## loellingite iron diarsenide, uniaxial strain ∥ [100]: -1.5%
PET-MAD-S 1.6 (machine-learned potential) results
strain-induced change in total energy: 3.136 meV/atom
uniaxial stress (tension positive): -4.359 GPa

## ordered In0.5Al0.5N [R3m]
PET-OMat-S (machine-learned potential) results
V/N: 13 A^3/atom

## D022 TaGa3, +2.4% equibiaxial strain in (001)
PBEsol+SOC results
calculated band-gap energy: 0.0 eV

## L12 ScPd3 [Pm-3m]
LDA results
bulk elastic modulus: 187 GPa

## Al4PSb3 [R3m]
PBE+D3 results
V/N: 27 A^3/atom

## zinc-blende ZnS [F-43m]
HSE06@PBE results
calculated band-gap energy: 3.4 eV
expt.: band gap 3.6 eV (sphalerite)

## PtAl2 (platinum dialuminide) [P-3m1]
PW91+SOC results
D(E) averaged from about 0.2 eV below to about 0.2 eV above EF: 0.336 states/eV per atom
Fermi-surface average of vF: 6.881 10⁵ m/s

## antifluorite sodium telluride, at 6 gigapascals
PBEsol results
CBM effective mass: 0.21 m₀

## Sc4SeN3 [Pm-3m]
LDA results
calculated band-gap energy: 0.0 eV

## TiMoN [R3m]
LDA results
V/N: 12 A^3/atom

## Ti2NbC2N [I4mm]
PET-OMat-S (machine-learned potential) results
bulk elastic modulus: 266 GPa

## Zr4CN3 [P4/mmm], in the unit cell of Ti4CN3
PBEsol results
D(E) averaged from about 0.2 eV below to about 0.2 eV above EF: 0.260 states/eV per atom

## C15 LaRu2 [Fd-3m]
PBE results
D(E) averaged from about 0.2 eV below to about 0.2 eV above EF: 1.415 states/eV per atom

## Ru3Rh [P-6m2]
r²SCAN results
D(E) averaged from about 0.2 eV below to about 0.2 eV above EF: 0.817 states/eV per atom
Fermi-surface average of vF: 5.571 10⁵ m/s

## BaS3 [P-421m], -1% biaxial strain in the (110) plane
HSE06@PBE results
calculated direct band gap: 2.357 eV
expt.: BaS3 (P-421m): optical gap 2.6 eV (give or take 0.1, at room temperature, from a Tauc plot of transmittance, on a polycrystalline film)

## rutile tin dioxide [P42/mnm], -3% equibiaxial strain in (001)
CHGNet 0.3.0 (machine-learned potential) results
V/N: 12 A^3/atom
expt.: unstrained SnO2 (P42/mnm): volume 11.92 Å³/atom (diffraction)

## NaNCS [R3m]
PBEsol results
lowest ω_opt(Γ) (< 0 if imaginary): 86.57 1/cm

## AgAl6 [R-3]
PBEsol results
lowest ω_opt(Γ) (< 0 if imaginary): 100.2 1/cm
phonon-limited in-plane resistivity ρab at 300 K: 6.617 μΩ·cm
ρph(300 K) along c: 6.546 μΩ·cm
electron-phonon coupling constant λ: 0.476
electron mean free path at 300 K: 12.84 nm

## Ga2AlN3 [Imm2]
PBEsol results
remark: without LO-TO splitting
maximum zone-center phonon frequency (no LO-TO splitting): 700 1/cm

## Nb (niobium) [Im-3m], -0.75% equibiaxial strain in (001)
EAM (force field) results
strain-induced change in total energy: 1.495 meV/atom
average in-plane stress (tensile positive): -1.799 GPa

## Li2CaSiO4 (lithium calcium silicate) [I-42m]
HSE06@PBE results
calculated direct band gap: 7.697 eV

## antifluorite Li2Se [Fm-3m]
r²SCAN results
ΔEf: -1.4 eV/atom
expt.: formation enthalpy -96 kcal/mol (298 K)

## HfWNb2N4 [P-6m2]
LDA results
calculated band-gap energy: 0.0 eV

## rock-salt magnesium oxide
LDA results
CBM effective mass: 0.36 m₀

## ScGaAlN3 [P3m1]
PBEsol results
elastic constant C13: 93.93 GPa
elastic constant C33: 504.9 GPa
elastic constant C44: 118.3 GPa
Hill-averaged Poisson ratio: 0.244
longitudinal sound speed in the polycrystalline material: 8.945 km s⁻¹
transverse elastic wave velocity in the polycrystal: 5.202 km s⁻¹

## tetragonal hafnium dihydride, -0.8% equibiaxial strain in (001)
LDA results
V/N: 8 A^3/atom
expt.: unstrained HfH2 (I4/mmm): volume 8.79 Å³/atom (diffraction)

## TiNbC2 [P-3m1]
MACE-MPA-0 (machine-learned potential) results
lowest ω_opt(Γ) (< 0 if imaginary): 84.59 1/cm

## Mo2AsN [P-6m2]
PET-OMAD-S (machine-learned potential) results
ΔEf: -0.3 eV/atom

## HfMoN2 [P-6m2]
PBEsol results
remark: doubtful
phonon-limited in-plane resistivity ρab at 300 K: 125.0 μΩ·cm
ρph(300 K) along c: 157.7 μΩ·cm
electron-phonon coupling constant λ: 2.219
electron mean free path at 300 K: 0.910 nm

## ordered Ge0.25Si0.75 [P-4m2], -0.8% equibiaxial strain in (001)
r²SCAN results
strain along the (001) plane normal: 0.577 %

## Zr [Fm-3m]
r²SCAN results
V/N: 23 A^3/atom
expt.: Zr (Im-3m): volume 23.72 Å³/atom (diffraction)

## ordered CaTe0.25S0.75 [Pm-3m]
PET-OMAD-S (machine-learned potential) results
bulk elastic modulus: 53 GPa